Calculated properties

Q: What does r²SCAN give for Sc3RuC4 [Immm]?
A: The calculated VBM–CBM gap is 0.0 eV.

Task: estimate the HSE06 result for CaSnF6 [R-3].
Answer: calculated VBM–CBM gap 8.1 eV

Task: estimate the evGW0 result for Ga2GeSe [I-42d].
Answer: calculated VBM–CBM gap 1.4 eV

Q: What does HSE06 give for Zn32Ta15SbO72 [P3]?
A: The calculated VBM–CBM gap is 4.7 eV.

Q: What does HSE06 give for Ba2MgCl6 [P212121]?
A: The calculated VBM–CBM gap is 6.4 eV.

Q: What does HSE06 give for M-fergusonite SmNbO4 (remark: 4f levels left out)?
A: The calculated VBM–CBM gap is 5.2 eV.
In experiments on SmNbO4 (C2/c), the band gap is 4.95 eV (monoclinic fergusonite, powder, UV-vis diffuse reflectance).

Q: What does r²SCAN give for NiAl2O4 [Fd-3m]?
A: The calculated VBM–CBM gap is 1.5 eV.
Measurements on it find an optical gap of 3.34 eV (spinel, ceramic, 298 K, UV-Vis absorption).

Q: What does DD-RSH-CAM with spin-orbit coupling give for ordered Ga0.5Al0.5Sb [R3m]?
A: The calculated VBM–CBM gap is 0.9 eV.

Q: What does HSE06 give for Ca2DyRuO6 [C2/m] (remark: 4f levels left out)?
A: The calculated VBM–CBM gap is 2.4 eV.

Task: estimate the rev-vdW-DF2 result for SbAs [R3m].
Answer: calculated VBM–CBM gap 0.0 eV
In experiments on it, the band gap is 0 eV (metallic, no gap).

Task: estimate the r2SCAN+U result for Li2CoTi4O4(PO4)4 [P1].
Answer: calculated VBM–CBM gap 3.3 eV

Q: What does HSE06 give for Ca4Zr3TiO12 [I4mm]?
A: The calculated VBM–CBM gap is 4.8 eV.